Simulation summary

At the PET-MAD-S 1.6 (machine-learned potential) level, Bi2Ru (Pnnm) (using the RuSb2 cell parameters) shows a bulk modulus B_0 of 178 GPa. At the MACE-MPA-0 (machine-learned potential) level, ZrNb3O8 (Cmmm) shows a bulk modulus B_0 of 216 GPa. In the lab, PbRuO3 (orthorhombic perovskite Pbnm, Pnma) shows a bulk modulus of 189.8 GPa (powder, 300 K, synchrotron XRD in diamond anvil cell). At the r2SCAN level, PbRuO3 (Pm-3m) shows a bulk modulus B_0 of 187 GPa. At the PBEsol level, cubic antiperovskite Sr3NBi shows a bulk modulus B_0 of 48 GPa. According to SevenNet-l3i5 (machine-learned potential), ScBi2AlO6 (R3) has a bulk modulus B_0 of 108 GPa. At the LDA level, zinc-blende SiGe (F-43m) shows a bulk modulus B_0 of 85 GPa. According to PET-OMat-S (machine-learned potential), Ir9Mo (P-6m2) has a bulk modulus B_0 of 321 GPa. According to PET-OMat-S (machine-learned potential), Cs2Ge2Br3I3 (Cm) has a bulk modulus B_0 of 8 GPa. At the MACE-MPA-0 (machine-learned potential) level, Ru2TaTi (Fm-3m) shows a bulk modulus B_0 of 220 GPa. According to SevenNet-0 (machine-learned potential), Ni2PtSi6 (P-3m1) has a bulk modulus B_0 of 157 GPa. At the r2SCAN level, FeSi-type RuSi (P213) shows a bulk modulus B_0 of 222 GPa. According to PET-OMat-S (machine-learned potential), B2 AuCd (Pm-3m) has a bulk modulus B_0 of 87 GPa. At the PET-MAD-S 1.6 (machine-learned potential) level, SnPbCs2Cl6 (P4/mmm) shows a bulk modulus B_0 of 24 GPa. Measurements on FeSb3 (skutterudite (CoAs3 type), Im-3) find a bulk modulus of 86 GPa (powder, high-pressure XRD). According to PBEsol, FeSb3 skutterudite (using the RhSb3 cell parameters) has a bulk modulus B_0 of 66 GPa. According to LDA, TiSiC2 (P3m1) has a bulk modulus B_0 of 200 GPa. In experiments on unstrained CdS (hexagonal, P63mc), the bulk modulus is 59 GPa (polycrystal, 293 K). At the r2SCAN level, CdS (P63mc) (on the lattice of CdSe) shows a bulk modulus B_0 of 32 GPa. When Ir (Fm-3m) is measured, the bulk modulus is 371 GPa (fcc, 298 K, annealed). At the PBE level, fcc Ir (Fm-3m) shows a bulk modulus B_0 of 350 GPa. According to PBE+D3(BJ), SnZrS4 (P-3m1) has a bulk modulus B_0 of 38 GPa. According to PET-MAD-S 1.6 (machine-learned potential), Ga7P6As (R3m) has a bulk modulus B_0 of 76 GPa. At the PET-OMAD-S (machine-learned potential) level, Cu2AgPd (P4/mmm) shows a bulk modulus B_0 of 149 GPa. According to PET-OMat-S+D3(BJ) (machine-learned potential), Sr3NCl3 (Pm-3m) has a bulk modulus B_0 of 45 GPa. At the MACE-MPA-0 (machine-learned potential) level, Be3MgO4 (Pm) shows a bulk modulus B_0 of 173 GPa. According to GFN1-xTB (tight binding), HfTi3N4 (Pm-3m) has a bulk modulus B_0 of 221 GPa. At the PET-MAD-S 1.6 (machine-learned potential) level, Hf3NbC2N2 (Cm) shows a bulk modulus B_0 of 224 GPa.